DFT results

1. InGa5As6 in P3m1, trigonal, Zn substituting for Ga (site 2 of 5), 1 of 20 replaced: DFT (PBEsol) energy of substitution 0.50 eV
2. Al2CO in P-6m2, (11-20) surface, 3.4 Å film: CHGNet 0.3.0 (machine-learned potential) surface energy 0.96 J m-2
3. FeCo, (110) surface slab, around 10 Å in thickness: r2SCAN meta-GGA workfunction 4.92 eV
4. C, B substituting for C in a sheet, 12.5% B: DFT (PBE) (remark: doubtful) total magnetic moment per cell 0.114 μ_B, largest atomic spin magnetic moment 0.012 μ_B
5. Bi2Sb2Se3Te3 in C2/m, sheet, 1 layer: HSE06@PBE ionization energy 5.43 eV
6. silver (Ag), neutral N interstitial, 27-atom cell, chemical potentials of the pure elements: PET-OMat-S (machine-learned potential) E_f 2.96 eV
7. WV6N7 in R-3, neutral N vacancy (next to 6 V), 28-atom cell, from the pure elements: r2SCAN meta-GGA E_f 0.89 eV
8. scandium monosulfide (ScS), (110) surface slab, approximately 9 Å thick, with In on the outermost Sc sites: DFT (PBEsol) DOS within ~0.2 eV of E_F 0.339 states/eV per atom
9. IrPt3Si4 in Pm, monoclinic: r2SCAN meta-GGA a-axis lattice constant 5.510 Å, cell length b 3.591 Å, unit-cell parameter c 5.985 Å
10. SnSiGe2 in Cm: PET-OMAD-S (machine-learned potential) bulk modulus K 61 GPa
11. 4H-tin disulfide, atomically thin sheet, 3L: PBEsol+D3(BJ) cleaving energy 0.58 J m-2
12. Sn4S7Se in R3m, rhombohedral, As substituting for S (site 2 of 3), 14.3% As doping: HSE06 hybrid DFT (remark: doubtful: the step to a band edge, which was taken from another method's bands, may not hold here) calculated electronic gap between occupied and empty levels 0.000 eV
13. PtZnSn2 in P-3m1, trigonal, (11-20) surface, 4.4 Å thick film: DFT (PBE) (remark: doubtful) DOS within ~0.2 eV of E_F 0.528 states/eV per atom
14. wurtzite AlN in P63mc, neutral N interstitial, under -0.5% of biaxial strain in the (0001) plane, 36-atom cell: HSE06@PBE calculated largest spacing between adjacent energy levels near the Fermi level 1.890 eV, calculated electronic gap between occupied and empty levels 1.762 eV, total magnetic moment per cell 1 μ_B, largest atomic spin magnetic moment 0.221 μ_B; vs experimental value: undoped AlN (P63mc): band gap 6.02 eV (298 K, direct)
15. iron ditelluride (FeTe2), (010) surface slab, approximately 9 Å thick, with Se on the outermost Te sites: DFT-LDA workfunction 5.05 eV
16. zinc-blende GaP in F-43m, (110) surface, 7.7 Å film: r2SCAN meta-GGA ionization energy 5.64 eV; vs experimental value: ionisation energy 6.01 eV ((110) face)
17. L12-ordered AgAu3: EAM (force field) volume per atom 16.8 Å^3/atom
18. lutetium (Lu) in P63/mmc, hexagonal, (0001) surface, 10.9 Å thick film: MS2 DOS within ~0.2 eV of E_F 2.249 states/eV per atom
19. Pd2GeSi in Pmn21, orthorhombic, (100) surface, 6.9 Å thick film: DFT (PBEsol) average nearest-neighbour interatomic distance 2.406 Å, separation of the film's two opposite outermost atomic planes 5.141 Å, smallest interatomic separation 2.339 Å
20. TiSi2, (001) film, about 11 Å thick: DFT (PBE) workfunction 3.46 eV
21. NbMo2CN2 in P-6m2: rVV10 DOS within ~0.4 eV of E_F 0.273 states/eV per atom
22. fluorite-type AuGa2, Hg substituting for Ga, 1 of 16 replaced: r2SCAN meta-GGA DOS within ~0.4 eV of E_F 0.294 states/eV per atom
23. MgCdS2 in P4/mmm: PET-OMat-S (machine-learned potential) ω_max(Γ) of the simulation cell 273.1 cm-1, mixing energy relative to CdS and MgS in the Fm-3m structure 27.36 meV atom⁻¹
24. AlGaTe2, Pb substituting for Ga in a sheet, 20% Pb doping: PBEsol+D3(BJ) ionization energy 4.24 eV